[r²SCAN] δ3-MoN: volume = 10.0 Å³ per atom [experiment: volume = 10.01 Å³/atom (diffraction)]
[r²SCAN+U] Zn₂Cr₃O₈ (space group P6₃mc), for T = 600 K: frequency below which heat is carried (50%) = 75 cm-1, frequency below which heat is carried (90%) = 228 cm-1